First-principles data

- C40 tantalum disilicide, (0001) slab, 8.8 Å slab: DFT-PBE nearest-neighbor distance averaged over all atoms 2.594 Å, slab thickness between the outermost nuclei 6.765 Å, shortest interatomic distance d_min 2.543 Å
- BaC2MgO6 (space group #166), (11-20) slab, 10.1 Å slab: DFT-PBEsol ionization energy 6.59 eV
- spinel Cr4CuFeS8, point defect P_S (next to 3 Cr and 1 Cu), x_P = 6.25%: DFT-PBEsol (remark: not the ground state) density of states N(E) averaged over approximately EF ± 0.4 eV 0.561 states/eV per atom, spin polarization near EF -1.42 %, net spin magnetic moment per cell 27.28 μ_B, max. atomic spin moment ms 2.783 μ_B
- AgF2Li (space group #31): PET-MAD-S 1.6 (machine-learned potential) ΔHf -2.13 eV atom⁻¹
- α-molybdenum ditelluride: rev-vdW-DF2 ΔHf -0.17 eV atom⁻¹ [measured: MoTe2 (P21/m): formation enthalpy -84 kJ/mol (powder, 298.15 K, quoted from O'Hare and Hope)]
- Ga2PAs (space group P-4m2): PBEsol+D3 calculated E_gap 1.23 eV [measured: Ga2PAs (alloy, F-43m): band gap 2.0 eV (300 K)]
- LaAl3, (0001) film, about 9 Å thick: DFT (LDA) (remark: doubtful) density of states N(E) averaged over approximately EF ± 0.2 eV 0.565 states/eV per atom
- CaMn2P2 (space group #164), (11-20) slab, 5.6 Å slab: DFT-PBE net magnetic moment μ 0.89 μ_B/atom
- AuInSeTe (space group #160): PET-OMat-S (machine-learned potential) second-order elastic constant C44 6.83 GPa, νH 0.388, isotropic aggregate VP 2.704 km/s, transverse sound velocity vt of the polycrystalline aggregate 1.158 km/s, Debye temperature from elastic wave velocities 122.6 K
- Bi2Te2Se (space group R3m), sheet, 2 layers: PBE+D3 (remark: doubtful) electron affinity (EA) 5.02 eV
- Bi2NbO8V (space group #119): DFT-PBEsol mean atomic volume 14.8 Å3/atom
- C4Ge2Si5Sn (space group #1), neutral point defect V_Si (site 2 of 5), vs. pure elements, 24 atoms/cell: DFT (LDA) formation enthalpy -0.19 eV
- Al12Mo (space group #204), (001) slab, 7.5 Å slab: DFT-PBEsol work function 4.11 eV
- Al3As2Ga2P3 (space group #8), (010) slab, 3.9 Å slab: PET-OMAD-S (machine-learned potential) surface energy per unit area 0.73 J/m2
- AsBrSn2 (space group #31): DFT (LDA) (remark: doubtful: the gap is so narrow that the bands may be inverted) mh* (harmonic average over directions) 0.322 m_0
- BiSb3Se3Te3 (space group Pm), sheet, 3 layers: PBE+D3(BJ) (remark: doubtful) electron affinity (EA) 4.28 eV